DFT results

Pb2TeS in #115 | BLYP | calculated energy gap: 0.40 eV
Hf3ZrS6Se2 in #6, (001) plane strained biaxially by +4.5% | LDA | calculated energy gap: 0.41 eV
Cs3TaNb2O9 in #65 | PBEsol | calculated energy gap: 1.44 eV
NbCl2Br2 in #8, under an applied pressure of 3 GPa | HSE06@PBE | calculated energy gap: 1.63 eV
MgCdZn2Se4 in #8 | HSE06@PBE | calculated energy gap: 2.24 eV
Cs3La3Si2I4 in #9 | PBE+D3(BJ) | calculated energy gap: 0.56 eV
yttrium monoaluminate (YAlO3) in #155 | PBE | calculated energy gap: 4.30 eV
SnSi7C8 in #156 | revPBE+D3(BJ) | calculated energy gap: 0.92 eV
CdZnTe2 in #115, +1.6% strain applied along the [001] axis | HSE06@PBE | calculated energy gap: 1.41 eV
Ti2Te3 in #163, +0.8% strain applied along the [0001] axis | LDA | calculated energy gap: 0.00 eV
BPS4 in I222, +1.2% biaxial strain in the (001) plane | HSE06@PBE | calculated energy gap: 3.12 eV; vs experimental value: unstrained BPS4 (alloy, Ibam): band gap 3.3 eV (UV-vis-NIR spectroscopy)
In4GaAlAs6 in #156 | LDA | calculated energy gap: 0.00 eV
Al3GaAs4 in #215, +4.5% equibiaxial strain in (111), other strain components zero | PBEsol | calculated energy gap: 0.40 eV; vs experimental value: unstrained Ga0.25Al0.75As (alloy, F-43m): band gap 2.0 eV (300 K, indirect, Schottky barrier photoresponse)
In3AsSb2 in #44, under an applied pressure of 1 GPa | PBEsol | calculated energy gap: 0.00 eV
NiAs-type ferrous oxide, +3% strain applied along the [11-20] axis | LDA | calculated energy gap: 0.00 eV
ScGa2AlO6 in #8, under an applied pressure of 5 GPa | HSE06 | calculated energy gap: 4.78 eV